DFT results

Task: estimate the DFT-PBEsol result for MgBaB2O5 in C2 ((100)-plane biaxial strain: +0.5%).
Answer: computed band gap E_g 4.37 eV

Q: What does DFT-r2SCAN give for CaCs2Cl2I2 in I4/mmm (uniaxial strain ε = -1.5% along [100])?
A: The computed band gap E_g is 4.95 eV.

Task: estimate the N12 result for Ti2Zr3VN6 in P-3m1.
Answer: computed band gap E_g 0.00 eV

Task: estimate the B1WC result for Rb2I2BrCl in Cm.
Answer: computed band gap E_g 3.00 eV

Q: What does DFT-HSE06 give for Mo2InC in R3m?
A: The computed band gap E_g is 0.00 eV.

Task: estimate the DFT-HSE06 result for Ga2AsP in Cmmm.
Answer: computed band gap E_g 1.39 eV
Experiment gives Ga2AsP (alloy, F-43m) a band gap of 2.0 eV (300 K).

Q: What does GW (G₀W₀@r²SCAN) give for ScCsS2 in R-3m?
A: The computed band gap E_g is 3.27 eV.

Task: estimate the DSH result for Ta2AgLiO6 in R3.
Answer: computed band gap E_g 4.87 eV

Q: What does HSEsol give for CdZnS2 in Pmn21?
A: The computed band gap E_g is 2.40 eV.

Q: What does r²SCAN-L give for VSe in P63/mmc (+1% uniaxial strain along [0001]) (remark: not the ground state)?
A: The computed band gap E_g is 0.00 eV.

Q: What does rVV10 give for α-Bi2SeO5 ((100)-plane biaxial strain: +0.8%)?
A: The computed band gap E_g is 2.60 eV.

Task: estimate the DFT-HSE06 result for AuTa4SiC2 in P-6m2.
Answer: computed band gap E_g 0.00 eV